First-principles data

Be1 Ge1 Ti1 [I4/mmm] was studied in DFT (r2SCAN), where its enthalpy of formation equals -0.4 eV per atom.
LuInO3 [R3c] was studied in hybrid DFT (HSE06), where its enthalpy of formation equals -2.6 eV per atom.
Within DFT (r2SCAN), Ni3 Ti4 [P6/mmm] is found to have an enthalpy of formation of -0.3 eV per atom.
F6 K1 Mo1 V1 [P4mm] was studied in r²SCAN+U+rVV10, where its enthalpy of formation equals -2.9 eV per atom.
Within DFT (r2SCAN), Ag5 Mn1 O2 [R-3m] is found to have an enthalpy of formation of -0.7 eV per atom.
Ir2 Ni7 Pt5 Ta6 [C2/m] was studied in DFT (r2SCAN), where its enthalpy of formation equals -0.5 eV per atom.
Within r²SCAN+rVV10, As2 Ta3 Te2 [R-3m] is found to have an enthalpy of formation of -0.5 eV per atom.
Within BEEF-vdW, CrB-type NbB is found to have an enthalpy of formation of -0.8 eV per atom.
Within r²SCAN+D4, Cl4 Te2 W1 [Cm] is found to have an enthalpy of formation of -0.7 eV per atom.
Cu1 S6 Ta3 [P6322] was studied in DFT (r2SCAN), where its enthalpy of formation equals -1.1 eV per atom.
tetragonal Heusler Rh2FeSn was studied in DFT (r2SCAN), where its enthalpy of formation equals -0.4 eV per atom.
Within DFT (r2SCAN), Co1 Ga8 V1 [P4/nmm] is found to have an enthalpy of formation of -0.1 eV per atom.
Be1 Ir2 Si1 U1 [P4/nmm] was studied in DFT (r2SCAN), where its enthalpy of formation equals -0.8 eV per atom.
Ba4 In1 Nb1 O8 [P4/nmm] was studied in DFT (r2SCAN), where its enthalpy of formation equals -2.9 eV per atom.
Within DFT (r2SCAN), V6Ge2Si [P-62m] is found to have an enthalpy of formation of -0.4 eV per atom.
Br10 Cs4 I2 Sn3 [Cm] (NM calculation) was studied in r²SCAN+rVV10, where its enthalpy of formation equals -1.3 eV per atom.
Cu2Mg2Se2S [R-3m] was studied in HSEsol, where its enthalpy of formation equals -0.9 eV per atom.
Within DFT (r2SCAN), half-Heusler LiZnP is found to have an enthalpy of formation of -0.7 eV per atom.
La2 Mg1 Ni2 [P4/mbm] was studied in DFT (r2SCAN), where its enthalpy of formation equals -0.2 eV per atom.
CeRuSi [P4/nmm] was studied in DFT (r2SCAN), where its enthalpy of formation equals -0.8 eV per atom.
Within r²SCAN+rVV10, Ag1 I1 Se3 [Pmna] is found to have an enthalpy of formation of -0.1 eV per atom.
Within r²SCAN+rVV10, Ca1 Na1 Se4 V2 [P2/m] is found to have an enthalpy of formation of -1.4 eV per atom.
Al1 Cs1 O6 Se2 [P63mc] was studied in DFT (PBE), where its enthalpy of formation equals -1.5 eV per atom.
Within r²SCAN+rVV10, demicheleite-(Br) (BiSBr) is found to have an enthalpy of formation of -0.7 eV per atom. As measured, it has a formation enthalpy of -168.2 kJ/mol, or -0.5811 eV/atom (powder, 298 K, decomposition pressure measurements).